Simulation summary

formula; space group; case; method; remark; result; expt.
CaNiPd₃O₈; R-3m; gap: own; Meep, on r2SCAN; -; "reticle-induced offset in best focus between two pitches 13.3 nm; contrast for dense lines and spaces on the mask 95.1 %"; -
HfRhP; Pnma; -; r2SCAN; -; "modulus of rigidity 109 GPa; Young's modulus E 281 GPa"; -
Hg₃I₂; Fdd2; -; HSE06; -; calculated energy band gap 1.6 eV; -
alpha-PbO2-type germanium oxide; -; -; r2SCANh; -; εs 12; GeO2 (P42/mnm): static permittivity = 14.5 (single crystal, in the basal plane, infrared reflectance)
HgZn₂Te₃; Cc; -; r2SCAN+rVV10; -; r2SCAN-BTE phonon thermal conductivity at 300 K, maximised over all directions 1.86 W/(m·K); -
potassium beryllium fluoroborate; R-3c; -; r2SCAN; -; magnetization M 0.0 μB per atom; -
tantalum(V) oxide; Pmmn; wavelength: 589; HSE06 with independent particles, at 589 nm; -; "refractive index n at 589 nm from the HSE06 band structure (below the direct band gap) 2.08; 589 nm birefringence with the HSE06 hybrid functional (if the photon energy is less than the direct gap) 0.270"; -
NdCu₄Hg; F-43m; -; r2SCAN; -; mean atomic volume 16 A^3/atom; -
Tl₇Te₅; C2/m; -; r2SCAN; -; "ρ_calc 7.76 g/cm3; decomposition energy (negative if stable) 41 meV/atom; energy of cohesion 2.45 eV per atom; DOS(EF) 0.40 per eV per atom"; -
K3Nb8O10F4; P4mm; -; r2SCAN; the magnetic order is undecided; "max. atomic moment 0.11 Bohr magnetons; μ_0M_s 0.01 T; absolute value of the spin polarization at EF 13 %; magnetic energy difference ΔE = E_other − EFM (lowest-energy other order) 1 meV per magnetic atom"; -
La₄Mn₃RuSi₄; P-4m2; -; r2SCAN+rVV10; -; "ρ_calc 6.03 g/cm3; decomposition energy (negative if stable) 23 meV/atom; energy of cohesion 5.09 eV per atom; DOS(EF) 0.54 per eV per atom"; -
CaV₄S₈; F-43m; -; LDA; -; "TD-DFT reflectivity R at λ = 58.4 nm 13.8 %; TD-DFT reflectivity R at λ = 30.4 nm 0.21 %; TDDFT absorption depth at 58.4 nm 12.9 nm; TDDFT absorption depth at 30.4 nm 48.2 nm"; -